Simulation summary

At the WC level, fluorite zirconia shows a hole effective mass (harmonic mean over directions) of 0.705 m₀.
According to DFT-PBE, ordered Sn0.75Ge0.25O2 (Cmmm) (-3% uniaxial deformation along [001]) has an average volume per atom of 11.7 Å³ per atom.
According to GLLB-SC, cubic magnesium germanide (under 3 GPa) has a computed bandgap of 0.44 eV. When Mg2Ge (Fm-3m) at ambient pressure is measured, the band gap is 0.57 eV (optical indirect gap).
According to revTPSS, Ba1 Hf2 O6 Sr1 (P4/mmm) (biaxial ε_∥ = +1%, (001) plane) (remark: doubtful) has a hole effective mass (harmonic mean over directions) of 1.218 m₀.
At the DFT-PBEsol level, PdNi3Ge2Si2 (Pm) (-3% uniaxial strain along [100]) shows a computed bandgap of 0.00 eV.
At the DFT-PBEsol level, Al1 As1 In1 P1 (Pmm2) (remark: without LO-TO splitting) shows an ω_max(Γ) of 399 1/cm.
At the PBE+D3(BJ) level, Al1 Au1 Se2 (Pmn21) shows a hole effective mass (harmonic mean over directions) of 0.258 m₀.
According to DFT (r2SCAN), Ge1 S2 Sc2 Te2 (R3m) (under 1.5 GPa) has a density of states within about 0.2 eV of the Fermi energy of 0.818 states/eV per atom.
At the DFT (r2SCAN) level, AgNbO3 (Pm-3m) shows an average volume per atom of 12.8 Å³ per atom. Experimentally, AgNbO3 (Pbcm) has a volume of 12.15 Å³/atom (292 K, diffraction).
According to BLYP, ordered MnS0.5Se0.5 (R-3m) has a computed bandgap of 0.30 eV.
According to DFT-PBEsol, CuPt-ordered InP0.5As0.5 (R3m) (biaxial ε_∥ = -2%, (0001) plane) has an a-axis lattice constant of 4.138 Å, a unit-cell edge length c of 20.96 Å, a volumetric mass density of 5.379 g/cc, an average nearest-neighbor distance ⟨d_NN⟩ of 2.548 Å, a minimum first-shell distance around In of 2.537 Å and a longest In–neighbour distance in the first coordination sphere of 2.620 Å.
According to DFT-PBE, Se1 Te2 Zn3 (Imm2) (remark: doubtful: it includes the strain energy of another functional's geometry) has a formation enthalpy of -0.61 eV atom⁻¹.
At the MACE-MPA-0 (machine-learned potential) level, low quartz (silica) shows an arithmetic mean of the Voigt and Reuss shear moduli of 42.43 GPa, a Young's modulus (Voigt–Reuss–Hill average) of 90.78 GPa and an E − E(C2221) of 8.12 meV atom⁻¹. Experimentally, it has a shear modulus of 44.3 GPa (295 K, Voigt-Reuss-Hill average of measured elastic constants) and a Young's modulus of 76 GPa (quartz, single crystal, whisker, along whisker axis).
At the DFT (LDA) level, fcc gold shows a density of states within about 0.2 eV of the Fermi energy of 0.299 states/eV per atom and a mean carrier speed at the Fermi energy of 13.01 10⁵ m/s.
At the DFT-PBEsol level, Pt4 Si3 Ti1 (Pm) shows a minimum first-shell distance around Pt of 2.363 Å and a longest Pt–neighbour distance in the first coordination sphere of 2.963 Å.
According to GFN1-xTB (tight binding), ordered Al0.5Ga0.5As (Pmn21) has an average volume per atom of 22.8 Å³ per atom.
According to optB88-vdW, ordered Zr0.5Ti0.5Si2 (F222) has a density of states within about 0.2 eV of the Fermi energy of 0.367 states/eV per atom.
At the DFT (r2SCAN) level, Ag1 K1 Na2 O2 (I4mm) (remark: without LO-TO splitting) shows an ω_max(Γ) of 535 1/cm.
At the r2SCAN+rVV10 level, germanium monosulfide (P63mc) (remark: doubtful: it relaxed to a cell whose proportions differ from the given one's by over 8%) shows a computed bandgap of 0.53 eV. In experiments on GeS (orthorhombic, Pnma), the band gap is 1.74 eV (4.2 K).
According to DFT-PBEsol, Ca1 Cd2 P2 (P-3m1) (under 3 GPa) has an electron band mass of 0.14 m₀.
According to EAM (force field), Co4 Mo1 Ti1 (F-43m) (+1.5% uniaxial deformation along [111]) has an energy difference ΔE with respect to the unstrained lattice of 1.892 meV atom⁻¹ and a σ (uniaxial, tension positive) of 3.062 GPa.
At the PET-OMAD-S+D3(BJ) (machine-learned potential) level, zinc germanium nitride (R3m) (under 3 GPa) (remark: without LO-TO splitting) shows an ω_max(Γ) of 792 1/cm. In the lab, ZnGeN2 (Pna21) at ambient pressure shows a highest zone-centre phonon of 785.9 cm⁻¹ (single crystal, polarized micro-Raman).
At the SCAN level, In2AlP2Sb (Imm2) (+2% uniaxial strain along [001]) (remark: doubtful) shows a hole effective mass (harmonic mean over directions) of 0.137 m₀.
At the DFT-PBE level, Ge1 In1 Sc1 Se4 (I-4m2) shows an average volume per atom of 25.0 Å³ per atom.
At the PET-OMat-S (machine-learned potential) level, Cd1 Hg1 Sb1 (F-43m) (remark: without LO-TO splitting) shows an ω_max(Γ) of 90 1/cm.
According to GFN1-xTB (tight binding), SnSi5C6 (Cm) has an average volume per atom of 11.6 Å³ per atom.
At the PBE+D3(BJ) level, rutile magnesium fluoride shows an average volume per atom of 11.2 Å³ per atom. Experimentally, it has a volume of 10.87 Å³/atom (diffraction).
At the DFT-PBEsol level, O5 Ru1 W1 (I4mm) shows an a-axis lattice constant of 5.212 Å, a unit-cell edge length c of 8.653 Å, a volumetric mass density of 5.156 g/cc and an average nearest-neighbor distance ⟨d_NN⟩ of 1.846 Å.
According to DFT-PBEsol, GaAl2As2Sb (Imm2) has an average volume per atom of 24.8 Å³ per atom.
At the DFT-PBE level, α-Ti3C2Si (biaxial ε_∥ = +1.5%, (0001) plane) shows an a-axis lattice constant of 3.119 Å, a unit-cell edge length c of 17.60 Å, a volumetric mass density of 4.386 g/cc, an average nearest-neighbor distance ⟨d_NN⟩ of 2.224 Å, a minimum first-shell distance around Ti of 2.106 Å and a longest Ti–neighbour distance in the first coordination sphere of 2.207 Å. As measured, unstrained Ti3C2Si (312 MAX phase, P63/mmc) has a density of 4.5 g/cm³. As measured, unstrained Ti3C2Si (MAX phase, P63/mmc) has a = 3.06, c = 17.67 Å.
At the DFT-PBE level, a sheet of SbVS4 shows a density of states within about 0.2 eV of the Fermi energy of 0.465 states/eV per atom, a near-E_F spin polarization of 38.01 % and a highest spin magnetic moment among all atomic sites of 0.435 Bohr magnetons.
At the DFT (r2SCAN) level, WMoSeTe3 (P3m1) (remark: doubtful: it includes the strain energy of another functional's geometry) shows a formation enthalpy of -0.30 eV atom⁻¹.